Computed values

monoclinic Al2 Ti5 (space group C2/m, No. 12), at 3 GPa / PBEsol / frequency of the lowest Γ-point optical mode (negative values denote imaginary frequencies) 161.7 cm^-1
monoclinic C3 Cd1 Mg2 N6 (space group C2/m, No. 12) / r2SCAN (remark: doubtful: two programs disagree under PBEsol) / direction-averaged lattice contribution to the thermal conductivity at room temperature 8.409 W/mK / isotropic average of the lattice thermal conductivity tensor at room temperature in the absence of isotopic disorder 8.500 W/mK
cubic Ba2 O6 Pd1 Ti1 (space group Fm$\bar{3}$m, No. 225) / r2SCAN (remark: doubtful) / CBM effective mass 0.36 m_e
orthorhombic Al3 As1 P2 (space group Imm2, No. 44), +0.5% biaxial strain in the (100) plane / mBEEF / calculated minimum direct band gap 2.141 eV
trigonal Cd1 Mg1 S6 Zn4 (space group P3m1, No. 156) / r2SCAN / density 3.891 g cm⁻³ / mean NN distance 2.358 Å / cell length a 3.889 Å / unit cell dimension c 19.25 Å / average of the 4 shortest interatomic distances from the S site 2.391 Å
monoclinic Cd1 S2 Se1 Te1 Zn3 (space group Cm, No. 8) / r2SCAN / calculated band gap E$_{g}$ 0.81 eV
trigonal Mo2 Ni1 Ru3 (space group P3m1, No. 156) / HSE06 / calculated band gap E$_{g}$ 0.00 eV
orthorhombic Al3 Mo2 (space group Fdd2, No. 43) / PET-OMAD-S (machine-learned potential) / frequency of the lowest Γ-point optical mode (negative values denote imaginary frequencies) 73.92 cm^-1
hexagonal O3 Ti1 (space group P6$_{3}$/mmc, No. 194) / PBEsol+SOC / density of electronic states g(E) within roughly 0.2 eV on either side of the Fermi level 0.285 states/eV per atom
orthorhombic indium(I) chloride (InCl) (space group Cmcm, No. 63), +1.5% biaxial strain in the (001) plane, other dimensions held / DD-RSH-CAM / calculated band gap E$_{g}$ 2.16 eV
tetragonal Cs2 Mg1 Pb1 S4 (space group I$\bar{4}$2m, No. 121) / PBEsol / ΔE$_{f}$ -0.90 eV/atom
orthorhombic Ru1 Ta1 (space group Pmmn, No. 59), on the lattice of MoRu / r2SCAN+rVV10 / density of electronic states g(E) within roughly 0.4 eV on either side of the Fermi level 1.031 states/eV per atom
orthorhombic Bi1 Cs1 Li4 Rb1 Sb1 (space group Pmm2, No. 25), at 4 GPa / vdW-DF2 / frequency of the lowest Γ-point optical mode (negative values denote imaginary frequencies) 46.00 cm^-1
orthorhombic Al4 Ba1 Pd2 Y1 (space group Amm2, No. 38) / rVV10 / density of electronic states g(E) within roughly 0.2 eV on either side of the Fermi level 0.587 states/eV per atom
NbIr (space group P4/mmm) / PET-OMAD-S (machine-learned potential) (remark: without LO-TO splitting) / highest Γ-point phonon frequency 205 cm^-1
half-Heusler HfPdSn / PET-OMat-S (machine-learned potential) / V/N 21.4 A^3/atom [experimental value: volume = 20.83 Å³/atom (diffraction)]